Calculated properties

According to PBEsol+DMFT, Co2Cu in I4/mmm has a largest persistent d-electron local moment in the paramagnet of 0.838 Bohr magnetons, a largest instantaneous d-shell magnetic moment of 1.611 Bohr magnetons and a quasiparticle mass enhancement of 2.413.

At the DFT-PBEsol level, rhombohedral TaNb in #166 shows an average DOS within approximately ±0.4 eV of the Fermi level of 0.917 states/eV per atom.

According to DFT-PBEsol, Ta6AlGa in Amm2 (1 + 1 superlattice) has an average volume per atom of 17.0 Å³ per atom.

At the optPBE-vdW level, tetragonal CaMgGeSiN<sub>4</sub> in #82 (SL with (m, n) = (1, 1)) shows an electron effective mass of 0.30 m_0.

At the DFT-PBEsol level, orthorhombic TaNiP in #62 shows an average volume per atom of 12.6 Å³ per atom.

At the WC level, monoclinic AlGa in #12 (SL with (m, n) = (2, 2)) shows a theoretical E<sub>gap</sub> of 0.00 eV.

According to PBEsol+DMFT, tetragonal PdRhAl<sub>4</sub> in #123 (SL with (m, n) = (1, 1)) has a largest persistent d-electron local moment in the paramagnet of 0.036 Bohr magnetons, a largest instantaneous d-shell magnetic moment of 1.059 Bohr magnetons and a quasiparticle mass enhancement of 1.015.

At the DFT-PBEsol level, orthorhombic Sc<sub>2</sub>Zr<sub>3</sub>Ti<sub>3</sub>P<sub>4</sub> in #25 (SL with (m, n) = (1, 1)) shows an average volume per atom of 16.6 Å³ per atom.

According to hybrid DFT (HSE06), triclinic Pd<sub>6</sub>CuAuIn<sub>2</sub> in #2 (SL with (m, n) = (2, 2)) has an average volume per atom of 15.9 Å³ per atom.

At the HISS+SOC level, rhombohedral Rh<sub>2</sub>PtAl<sub>4</sub> in #166 shows an average DOS within approximately ±0.4 eV of the Fermi level of 0.214 states/eV per atom.

According to r2SCAN+rVV10, trigonal Y<sub>2</sub>H<sub>2</sub>ClI<sub>3</sub> in #156 has an electron effective mass of 0.96 m_0.

At the SevenNet-0 (machine-learned potential) level, orthorhombic WPt<sub>2</sub>Co in #40 shows an enthalpy of formation of -0.27 eV per atom.

At the MACE-MPA-0 (machine-learned potential) level, hexagonal HfZrCu<sub>2</sub>Ga<sub>2</sub> in #187 (SL with (m, n) = (2, 2)) shows an average volume per atom of 16.4 Å³ per atom.

According to DFT-PBEsol, tetragonal Na<sub>2</sub>SrCaSb<sub>2</sub> in #115 (SL with (m, n) = (2, 2)) has an enthalpy of formation of -0.76 eV per atom.

According to DFT (r2SCAN), cubic HoOH in #216 has a hole effective mass (harmonic mean over directions) of 1.788 m_0, an isotropic shear modulus μ (Hill approximation) of 79.11 GPa, a Young's modulus (Voigt–Reuss–Hill average) of 198.9 GPa, an elastic stiffness constant C<sub>11</sub> of 250.1 GPa, an elastic stiffness constant C<sub>12</sub> of 79.76 GPa and an elastic stiffness constant C<sub>44</sub> of 75.29 GPa.

At the hybrid DFT (HSE06) level, orthorhombic TaRh<sub>2</sub>Ni in #38 (remark: doubtful: the average over energy may be far from the value at the Fermi level itself, and can even change the other way) shows an average DOS within approximately ±0.4 eV of the Fermi level of 0.541 states/eV per atom.

According to PET-OMAD-S (machine-learned potential), triclinic Ag<sub>2</sub>SnAsSe<sub>4</sub> in #1 has a K<sub>0</sub> of 45 GPa.

At the SevenNet-l3i5 (machine-learned potential) level, tetragonal Fe<sub>3</sub>CoIn<sub>4</sub> in #123 shows an average volume per atom of 15.9 Å³ per atom.

According to DFT (r2SCAN), cubic perovskite CaTiO<sub>3</sub> has an average volume per atom of 11.5 Å³ per atom. Experimentally, CaTiO3 (Pnma) has a volume of 11.18 Å³/atom (diffraction).

At the DFT (r2SCAN) level, orthorhombic MnFeCo<sub>6</sub>Ga<sub>4</sub> in #65 (SL with (m, n) = (2, 2)) (remark: doubtful: it includes the strain energy of another functional's geometry) shows an enthalpy of formation of -0.22 eV per atom.

According to DFT (r2SCAN), tetragonal Ti<sub>2</sub>Ge in #140 has an enthalpy of formation of -0.62 eV per atom.

According to DFT (r2SCAN), cubic VCr<sub>2</sub> in #227 has a ρ<sub>calc</sub> of 7.000 g cm⁻³, an average distance from each atom to its closest neighbor of 2.486 Å, a lattice parameter a of 6.649 Å and an average bond length from V to its 16 closest atoms of 2.787 Å.

According to hybrid DFT (HSE06), MnTe in Fm-3m (remark: not the ground state) has a theoretical E<sub>gap</sub> of 0.00 eV. Measurements on MnTe (P63/mmc) find a band gap of 1.27 eV.

According to DFT-PBEsol, tetragonal Fe<sub>4</sub>Ni<sub>2</sub>AlGa in #115 (SL with (m, n) = (2, 2)) has a ρ<sub>calc</sub> of 8.005 g cm⁻³, an average distance from each atom to its closest neighbor of 2.450 Å, a lattice parameter a of 4.010 Å, a cell parameter along the c axis of 11.29 Å, an average bond length from Ga to its 8 closest atoms of 2.453 Å and an average bond length from Al to its 8 closest atoms of 2.450 Å.

At the hybrid DFT (HSE06) level, tetragonal CaRu<sub>2</sub>SiGe in #107 (remark: doubtful: it includes the strain energy of another functional's geometry) shows an enthalpy of formation of -0.73 eV per atom.

At the PET-OMat-S (machine-learned potential) level, LaTiGe in P4/nmm shows an average volume per atom of 24.1 Å³ per atom.

At the r2SCAN+D3(BJ) level, a two-dimensional crystal of Te<sub>2</sub>Se (double layer, interlayer rotation 180°, Te–Te eclipsed across the interface) (remark: doubtful) shows an electron affinity of 5.35 eV.

At the HSE06+D3 level, a two-dimensional crystal of VSe<sub>2</sub>H (double layer, interlayer rotation 180°, Se–Se eclipsed across the interface) shows an E<sub>vac</sub> − E<sub>VBM</sub> of 6.06 eV.

According to DFT (r2SCAN), cubic AlSe in #225 has a K<sub>0</sub> of 69 GPa.

According to DFT-PBEsol, InBiTeSe in R-3m (2 + 2 superlattice) has an isotropic shear modulus μ (Hill approximation) of 22.79 GPa, a Young's modulus (Voigt–Reuss–Hill average) of 57.69 GPa, an elastic stiffness constant C<sub>11</sub> of 74.99 GPa, an elastic stiffness constant C<sub>12</sub> of 22.98 GPa, an elastic stiffness constant C<sub>13</sub> of 31.83 GPa and an elastic stiffness constant C<sub>33</sub> of 49.70 GPa.

At the PET-OMat-S (machine-learned potential) level, trigonal Ti<sub>2</sub>Ni<sub>3</sub>CuGa<sub>2</sub> in #156 shows a K<sub>0</sub> of 146 GPa.

According to HSEsol, hexagonal KBaSb in #194 has an electron effective mass of 0.29 m_0.